Sr5N2S2(010) surface [No. 12], 9.7-Å-thick slab
functional: GGA-PBEsol
valence band maximum below the vacuum level: 3.03 eV

YGaAl2 [P4/mmm], Tl substituting for Al, 1 in 16
functional: HSE
ΔE_sub: 0.56 eV

Ni2In-type MnCoGe, Ir_Co, 1 of 12 replaced
functional: PBEsol+DMFT
largest long-lived d-shell local moment in the paramagnetic state: 3.184 Bohr magnetons
instantaneous d-shell moment (maximum over sites): 3.413 Bohr magnetons

ZrMnRhGe [No. 216]
functional: HSE
unit-cell parameter a: 6.155 Å
volumetric mass density: 9.162 g/cm^3
mean nearest-neighbour (NN) spacing: 2.665 Å
mean separation ⟨d⟩ between zirconium and its 8 closest neighbors: 2.665 Å

YSeF(10-10) surface [No. 194], 3.5-Å-thick slab
functional: r²SCAN
surface energy σ: 0.65 J/m2

Na [Im-3m], (111) surface, 14.5 Å film
functional: PET-MAD-S 1.6 (machine-learned potential)
surface energy σ: 0.29 J/m2
lab value: Na (Im-3m): mean surface energy 0.234 J/m² (estimated from the liquid's surface energy at the melting point)

ordered AlP0.75As0.25(11-20) surface [No. 156], 3.9-Å-thick slab
functional: LDA
remark: doubtful: it includes the strain energy of another functional's geometry
surface energy σ: 0.82 J/m2

Ti10ZnSb5 [No. 5]
functional: r2SCAN+SOC
remark: doubtful: the average over energy may be far from the value at the Fermi level itself, and can even change the other way
D(E) averaged from about 0.4 eV below to about 0.4 eV above EF: 0.838 states/eV per atom

K4V2O7 [No. 12], Se_O (site 1 of 3), 3.57% Se doping
functional: TASK
computed maximum bandgap in the neighbourhood of the Fermi energy: 3.685 eV
computed HOMO-LUMO gap: 3.685 eV

Ni3Ga2Al(11-20) surface [No. 164], 8.1-Å-thick slab
functional: HSEsol
vacuum work function: 4.92 eV

GdPdAl, (10-10) film, about 12 Å thick, with Lu for the outermost Gd
functional: GGA-PBEsol
vacuum work function: 3.36 eV

Fe3Co2Ni5 [P2/m]
functional: MACE-MPA-0 (machine-learned potential)
bulk modulus: 201 GPa

TaPt2S3Se3 [No. 156], neutral O_i, 36-atom cell, chemical potentials of the pure elements
functional: HSE06+D3(BJ)
remark: doubtful: it includes the strain energy of another functional's geometry
formation enthalpy: -0.96 eV

LiBa2PtO6 [No. 225], neutral V_Li, 40-atom simulation cell
functional: r²SCAN
D(E) averaged from about 0.4 eV below to about 0.4 eV above EF: 0.739 states/eV per atom

Ti4TaCo5 [P4/mmm]
functional: GGA-PBEsol
total magnetic moment per atom: 0.23 μB per atom

Sc3FeAg2 [Cmmm]
functional: GGA-PBEsol
atomic volume: 17.7 Å³ per atom

Mn5Si3-type Y5Si3, Zr_Y (8-fold site), 1 of 20 replaced
functional: GGA-PBEsol
D(E) averaged from about 0.4 eV below to about 0.4 eV above EF: 0.725 states/eV per atom

In2GaP3 [P21], Zn substituting for Ga, 1 in 4
functional: PET-MAD-S 1.6 (machine-learned potential)
ΔE_sub: 0.59 eV

TaPt4 [I4/m], (101) surface, 13.3 Å film
functional: r²SCAN
vacuum work function: 5.09 eV

Cd3S2O [No. 9]
functional: LDA
remark: doubtful: it includes the strain energy of another functional's geometry
mixing energy relative to CdO and CdS in the P63mc structure: 26.16 meV per atom

Hg2Zn2S2TeSe [Cm]
functional: HSE
computed band gap Eg: 0.66 eV

CdSbO2F [No. 11], sheet, 1-layer
functional: PBEsol+D3(BJ)
E_vac − E_CBM: 3.77 eV

D019 Ti3In [P63/mmc], Cd substituting for In, 1 in 6
functional: r2SCAN+SOC
D(E) averaged from about 0.4 eV below to about 0.4 eV above EF: 1.170 states/eV per atom

InSbS4 [P2/m]
functional: LDA
remark: doubtful: it includes the strain energy of another functional's geometry
formation enthalpy: -0.38 eV/atom

HfSe3 [No. 11], Pt_Se (site 1 of 3), 1 of 24 replaced
functional: MACE-MPA-0+D3(BJ) (machine-learned potential)
ΔE_sub: 0.76 eV

Ti3TaGe2Si6 [C222], neutral Si vacancy (14-fold site), 24-atom cell
functional: GGA-PBEsol
D(E) averaged from about 0.4 eV below to about 0.4 eV above EF: 0.454 states/eV per atom

ordered Mg0.5Cd0.25Hg0.25Te(11-20) surface [No. 156], 4.6-Å-thick slab
functional: GGA-PBEsol
surface energy σ: 0.24 J/m2

Y7Au2Te2 [No. 44], Al_Au, 1 of 6 replaced
functional: r²SCAN
ΔE_sub: 1.19 eV

ScPd4Au5(001) surface [No. 2], 6.1-Å-thick slab
functional: GGA-PBEsol
vacuum work function: 5.11 eV

SrIr2As2(100) surface [No. 139], 6.1-Å-thick slab
functional: r2SCAN+SOC
D(E) averaged from about 0.2 eV below to about 0.2 eV above EF: 0.548 states/eV per atom

Ag2H2F5 [Immm], (010) surface, 7.2 Å film
functional: SevenNet-0 (machine-learned potential)
surface energy σ: 0.10 J/m2

W2NCl8 [No. 2], Br_Cl (site 4 of 4), 1 of 24 replaced
functional: N12
remark: doubtful: it includes the strain energy of another functional's geometry
ΔE_sub: 0.41 eV